DFT results

- monoclinic In5AlP6 (space group Pm), +1% biaxial strain parallel to (001): SevenNet-0 (machine-learned potential) volume 25.7 A^3/atom
- GaAl3O6 (space group R-3): MACE-MPA-0+D3(BJ) (machine-learned potential) volume 9.5 A^3/atom
- orthorhombic tridymite (silicon dioxide) (space group C222_1), uniaxially strained by +0.8% along [100]: r2SCAN volume 15.0 A^3/atom; vs observed: unstrained SiO2 (C2221): volume = 15.08 Å³/atom (diffraction)
- ScCo3B2 (space group P6/mmm): PBE volume 10.2 A^3/atom; vs observed: volume = 10.23 Å³/atom (diffraction)